Calculations on MgCdCo2O4 (Pm) with MACE-MPA-0 (machine-learned potential) yield an arithmetic mean of the Voigt and Reuss shear moduli of 33.99 GPa, a Young's modulus (Voigt–Reuss–Hill average) of 92.94 GPa, a polycrystalline Poisson's ratio ν (Hill average) of 0.367, a polycrystalline P-wave velocity of 5.706 km s⁻¹, an aggregate shear-wave velocity V_S of 2.615 km s⁻¹ and a θ_D from the mean sound velocity of 370.3 K.
Calculations on rhombohedral LiSbBr4 (No. 166) with PET-MAD-S 1.6+D3(BJ) (machine-learned potential) (remark: without LO-TO splitting) yield a highest phonon wavenumber at q = 0 (without LO–TO splitting) of 241 cm⁻¹.
With HSE06@PBE, we obtain for monoclinic NaSi (No. 15) (+0.8% biaxial strain parallel to (001)) a computed E_g (direct) of 1.809 eV.
With DFT-PBE, we obtain for rhombohedral KNbSe3 (No. 160) a V/N of 28.1 Å3/atom.
With PET-OMat-S (machine-learned potential), we obtain for cubic KBO2 (No. 227) an incompressibility of 149 GPa.
With DFT-PBEsol, we obtain for trigonal Hg4Se3Te (No. 156) (lattice fixed to that of Cd4Se3Te) an avg. NN distance r_NN of 2.654 Å and a mean distance between the mercury site and the 4 closest atoms of 2.675 Å.
Calculations on WMoSTe3 (Pmc21) (+1% biaxial strain in the (001) plane) with HSE06@PBE (remark: doubtful: the step to a band edge, which was taken from another method's bands, may not hold here) yield a computed E_g (direct) of 1.251 eV.
Calculations on cubic Mn4Ni3Pd (No. 229) (under 12 GPa pressure) with DFT-PBE yield a mean density of states in a window of roughly ±0.4 eV centred on E_F of 0.711 states/eV per atom and a maximum spin magnetic moment on a single atom of 3.636 μB.
With DFT-PBE, we obtain for monoclinic SnGe2STe2 (No. 8) (+1% uniaxial strain parallel to [010]) an electron effective mass of 0.36 mₑ.
Calculations on rhombohedral SnPbSSe (No. 160) with DFT-r2SCAN (remark: doubtful: the gap is so narrow that the bands may be inverted) yield a harmonic average of the effective mass of holes over crystal directions of 0.118 mₑ.
With r2SCANh, we obtain for trigonal InGaP2 (No. 156) a computed E_g (direct) of 1.849 eV. As measured, Ga0.5In0.5P (alloy, F-43m) has a band gap of 1.9 eV (298 K, direct, random alloy (disordered Ga/In)).
Calculations on monoclinic ZrVC2 (No. 12) (-0.8% uniaxial strain parallel to [100]) with PET-OMat-S (machine-learned potential) yield an E_strain of 0.762 meV per atom and a stress along the uniaxial loading direction (positive for tension) of -2.755 GPa.
Calculations on quartz (SiO2) (No. 152) with DFT-PBEsol yield a wavenumber of the lowest-lying optical phonon at the Brillouin zone centre (negative if imaginary) of 121.5 cm⁻¹, a mean electronic dielectric constant ε_∞ of 2.481, a mean long-wavelength refractive index of 1.575 and an extraordinary minus ordinary refractive index of 0.009. Measurements on it find an electronic permittivity of 2.4 (α-quartz), a refractive index of 1.544 (quartz, at 589 nm, birefringent) and a size of the birefringence of 0.009 (quartz, approximate value).
Calculations on monoclinic LiAgSiSe3 (No. 9) (under 6 GPa pressure) with HSE06+D3(BJ) yield a computed E_g (direct) of 1.189 eV.
With DFT-PBEsol, we obtain for FeCoNi (Imm2) (+1% uniaxial strain along [010]) a mean density of states in a window of roughly ±0.2 eV centred on E_F of 1.118 states/eV per atom, a mean carrier speed at the Fermi energy of 2.502 10⁵ m/s, a spin polarisation in the vicinity of the Fermi level of -65.59 %, a maximum spin magnetic moment on a single atom of 2.508 μB, an E_strain of 0.531 meV per atom and a stress along the uniaxial loading direction (positive for tension) of 1.567 GPa.
Calculations on monoclinic VTiCN (No. 8) with MACE-MPA-0 (machine-learned potential) yield an enthalpy of formation of -1.07 eV atom⁻¹.
Calculations on a sheet of VReS4 (+4.5% uniaxial strain along a shortest lattice vector, other dimensions held) with optB88-vdW yield an electron affinity χ of 4.92 eV.
Calculations on orthorhombic InCuSn2 (No. 51) with DFT-PBE yield a mean density of states in a window of roughly ±0.2 eV centred on E_F of 0.406 states/eV per atom.
Calculations on InNaO (P4/mmm) (-1% biaxial strain in the (001) plane) with DFT-PBEsol yield an out-of-plane strain ε_⊥ for the (001) orientation of 0.191 %.
Calculations on trigonal In4PSb3 (No. 156) (lattice fixed to that of In4AsSb3) with DFT-PBE yield a mean density of states in a window of roughly ±0.2 eV centred on E_F of 0.052 states/eV per atom.
Calculations on hexagonal NaNbS2 (No. 194) (-1.5% biaxial strain parallel to (11-20)) with DFT-PBEsol yield an E_strain of 4.410 meV per atom and an average in-plane stress (tensile positive) of -2.696 GPa.
Calculations on WMoSe4 (P-6m2) (-0.75% biaxial strain in the (0001) plane) with DFT (LDA) yield a V/N of 19.2 Å3/atom.
With DFT-PBEsol, we obtain for RbCl (Fm-3m) (on the lattice of CsCl) (remark: without LO-TO splitting) a highest phonon wavenumber at q = 0 (without LO–TO splitting) of 68 cm⁻¹. Experiment gives unstrained RbCl (NaCl type, Fm-3m) a zone-centre TO phonon of 120.5 cm⁻¹ (infrared absorption).
With RPBE, we obtain for HfMoN2 (P-3m1) a second-order elastic constant C33 of 641.1 GPa, a second-order elastic constant C44 of 198.1 GPa, a polycrystalline Poisson's ratio ν (Hill average) of 0.228, a polycrystalline P-wave velocity of 6.723 km s⁻¹, an aggregate shear-wave velocity V_S of 3.990 km s⁻¹ and a θ_D from the mean sound velocity of 587.5 K.
With DFT (LDA), we obtain for tetragonal Cu2HfVO4 (No. 123) a net spin moment of 0.28 μ_B/atom.
With DFT-r2SCAN, we obtain for tetragonal K2TaNbO6 (No. 99) (+2% biaxial strain parallel to (001)) (remark: doubtful) a harmonic average of the effective mass of holes over crystal directions of 1.504 mₑ.
Calculations on tetragonal Lu2Si3N4O3 (No. 113) with DFT-PBE yield a V/N of 11.7 Å3/atom.
With DFT-PBE, we obtain for rhombohedral Sc4IrPtGa2 (No. 166) (+0.8% biaxial strain parallel to (0001)) a mean density of states in a window of roughly ±0.2 eV centred on E_F of 0.486 states/eV per atom.
With DFT (LDA), we obtain for tetragonal Fe9Pt2Pd (No. 123) a net spin moment of 1.93 μ_B/atom.
Calculations on matlockite-type SrFCl (No. 129) with GLLB-SC yield an electron effective mass of 0.58 mₑ.
With SevenNet-0+D3(BJ) (machine-learned potential), we obtain for forsterite (Mg2SiO4) (Pnma) a V/N of 10.4 Å3/atom. When it is measured, the volume is 10.31 Å³/atom (77 K, diffraction).
Calculations on G-phase Ti6Co7Al16 with DFT-PBE yield an enthalpy of formation of -0.51 eV atom⁻¹.